According to DFT-PBE, the (0 1 0) surface plane of CHf2N2Ti (space group Imm2, No. 44) (film thickness 11.3 Å) has a mean NN distance of 2.178 Å, a film thickness t from the outermost nuclear positions of 9.083 Å and a shortest nearest-neighbor distance of 2.094 Å.
According to PET-OMAD-S (machine-learned potential), GaMgRuZr (space group F-43m, No. 216) has a bulk elastic modulus of 125 GPa.
According to DFT-PBE, Ti at the Sc position in Hf3Sc (space group P63/mmc, No. 194) (1 of 6 replaced) has a ΔE_sub of 0.12 eV.
According to rev-vdW-DF2, the neutral O interstitial in PdSSe (space group Pca21, No. 29) (simulation box of 24 atoms) has a theoretical energy gap between occupied and unoccupied states of 0.000 eV.
At the hybrid DFT (HSE06) level, a neutral Sn antisite on the Zn site in a sheet of O3Sn2Zn (simulation box of 36 atoms) shows a theoretical largest spacing between adjacent energy levels near the Fermi level of 3.377 eV and a theoretical energy gap between occupied and unoccupied states of 3.377 eV.
At the CHGNet 0.3.0 (machine-learned potential) level, monoclinic Ga2S3 (space group Cc) shows a mean atomic volume of 22.7 Å^3/atom. In the lab, it shows a volume of 21.34 Å³/atom (294 K, diffraction).
According to HSE06@PBE, Sn7ZnO8 (space group Cm) has a theoretical direct band gap of 1.597 eV.
At the DFT-PBE level, Ga at the Hg position in AgCuHgI4 (space group P222, No. 16) (1 of 4 replaced) (remark: doubtful) shows a total spin moment per cell of 0.500 Bohr magnetons and a maximum site-projected spin moment of 0.111 Bohr magnetons.
According to DFT-PBEsol, the (010) surface of HfZrTiN3 (space group Imm2) (8.9 Å film) has a mean NN distance of 2.127 Å, a film thickness t from the outermost nuclear positions of 6.776 Å and a shortest nearest-neighbor distance of 2.039 Å.
According to PET-OMAD-S (machine-learned potential), Ca2ZnSn (space group Amm2) has a G_VRH of 20.37 GPa, an isotropic Young's modulus in the Voigt–Reuss–Hill (VRH) scheme of 51.29 GPa, a ν (Hill average) of 0.259, an aggregate compressional wave velocity VP of 3.925 km/s, a shear sound speed (polycrystalline) of 2.239 km/s and a Debye temperature ΘD from the average sound velocity of 246.9 K.
At the HSE06@PBE level, the (11-20) surface of Li3Sb (space group P63/mmc) (6.8 Å film) shows a theoretical band gap of 1.38 eV. Measurements on Li3Sb (hexagonal, P63/mmc) find a band gap of 1.0 eV (n-type photocathode).
According to DFT-PBEsol, Ca6LiN2Na (space group P-6m2, No. 187) has an average DOS within approximately ±0.4 eV of the Fermi level of 0.553 states/eV per atom.
At the PBE+D4 level, AlCInTe (space group R3m, No. 160) shows an average DOS within approximately ±0.2 eV of the Fermi level of 0.270 states/eV per atom and a Fermi-surface average of vF of 7.360 10⁵ m/s.
At the DFT (LDA) level, a neutral As vacancy in Mg2AsI (space group R3m) (28-atom cell) (remark: doubtful: a missing or small moment may come from starting with too little spin, or none) shows a total spin moment per cell of 0.000 Bohr magnetons and a maximum site-projected spin moment of 0.000 Bohr magnetons.
According to DFT-PBE, the (1 1 0) surface plane of GePb (space group F-43m, No. 216) (film thickness 4.5 Å) has an ionization potential (IP) of 4.33 eV.
According to DFT (r2SCAN), In2GaSb3 (space group P3m1) has an average DOS within approximately ±0.4 eV of the Fermi level of 0.056 states/eV per atom.